First-principles data

wurtzite LiF by HSE06 → calculated band gap 10.0 eV [expt.: LiF (rock-salt, Fm-3m): band gap = 14.0 eV (approximate)]
NaGaSi2O6 [Pbca, No. 61] by BEEF-vdW → mass density 3.73 g/cm³
TiCoAs [P-62m] by r2SCAN → shear elastic modulus 97 GPa, Young's modulus 247 GPa
Sr2AuAl7 [P-4m2, No. 115] by r2SCAN → heat of formation -0.4 eV/atom
Ag16Cd7SnSi8Se24S8 [Cm, No. 8] by HSEsol → calculated SOC-corrected band gap 1.63 eV, mass density 5.39 g/cm³, E_compound − E_competing phases 33 meV/atom
YRh2As [Pnma, No. 62], (101) slab by r2SCAN → r2SCAN molecular adsorption energy of CH4 -0.26 eV
Ta2ReAu [P4/mmm] by r2SCAN → mass density 18.23 g/cm³, E_compound − E_competing phases 37 meV/atom, cohesive energy of the solid 6.93 eV/atom, electronic DOS g(EF) 0.34 per eV per atom
HfTiNbC3 [Imm2, No. 44] by PBEsol → mass density 8.90 g/cm³, E_compound − E_competing phases 25 meV/atom, electronic DOS g(EF) 0.30 per eV per atom
Ti2Co2Ga10H [I4mm, No. 107] by r2SCAN → heat of formation -0.2 eV/atom
K2NiF4-type Sr2ZrO4 by HSE06 → calculated smallest direct gap 4.95 eV, calculated SOC-corrected band gap 4.73 eV
Ca9Y2O12 [C2/m, No. 12] by r2SCANh → mean atomic volume 14 Å^3/atom
Rb2Ti2O5 [P-43m] by r2SCAN → ε∞ (r2SCAN) 2.64
MgV3O6 [P1, No. 1] by r2SCAN+U → maximum local moment m_max 1.47 μ_B, spontaneous magnetization 0.52 T, energy by which FM order is favored over the best competing order 2 meV per magnetic atom
Ta2WAu [P4_2/mmc, No. 131] by r2SCAN → magnetic moment 0.0 μB per atom
Mg2Pd2In [P4/mbm] by r2SCAN → mass density 6.98 g/cm³, E_compound − E_competing phases 35 meV/atom, cohesive energy of the solid 3.38 eV/atom, electronic DOS g(EF) 0.36 per eV per atom
TiTaS4 [Pmc2_1, No. 26] by rev-vdW-DF2 → heat of formation -1.3 eV/atom
Nb7C6 [C2/m, No. 12] by r2SCAN → shear elastic modulus 171 GPa, Young's modulus 420 GPa
Ta8InTe [P4_2/m, No. 84] by r2SCAN+rVV10 → K0 193 GPa
BeAl2SiO6 [Cmce], (130) surface by r2SCAN → surface energy σ 1.6 J/m^2
Ba2Ac6N7 [R-3m] by r2SCAN → heat of formation -1.2 eV/atom
GeTe [P6_3mc, No. 186] by r2SCAN+rVV10 → magnetic moment 0.0 μB per atom
AgRu2O4 [Pnma, No. 62] by r2SCAN → mass density 8.04 g/cm³, E_compound − E_competing phases 203 meV/atom, cohesive energy of the solid 4.65 eV/atom, electronic DOS g(EF) 0.29 per eV per atom
CdAl2F8 [P4_2/n, No. 86] by a hybrid's calculation of manganese's light (HSE06 ΔSCF on r2SCAN+U's structure, scaled to measurement) → luminescence energy of divalent manganese 2.45 eV
CaPbMgWO6 [Pc, No. 7] by r2SCAN+rVV10 → mean atomic volume 12 Å^3/atom
K2ZrO3 [Pnma, No. 62] by r2SCAN → calculated band gap 4.4 eV
CsTh2Sb3 [P-3m1, No. 164] by r2SCAN → calculated band gap 0.6 eV
Ti29N30 [P3m1, No. 156], face: (0 1 15) by r2SCAN → weighted surface energy of the Wulff shape 0.74 J/m^2, Wulff area fraction of the main facet family 75 %, equilibrium crystal shape (ECS) flatness 6.41, elongation ratio of the Wulff shape 1, equilibrium crystal shape (ECS) sphericity Ψ 0.53, formation energy ΔEf for a 5 nm crystallite -1.785 eV/atom
NaSr6Ni8Ir2Zn3Si2 [P-3m1, No. 164] by r2SCAN+rVV10 → heat of formation -0.3 eV/atom
LuSiO2N [C2/c, No. 15], (110) slab by r2SCAN → surface energy σ 1.5 J/m^2
Sr3NiNb2O9 [P-3c1, No. 165] by r2SCAN+U → mean atomic volume 13 Å^3/atom
CdZn3Sb2N6 [P21], (010) surface by r2SCAN+rVV10 (remark: may be polar) → surface energy σ 1.1 J/m^2
LaCo12B6 [R-3m, No. 166] by r2SCAN → heat of formation -0.2 eV/atom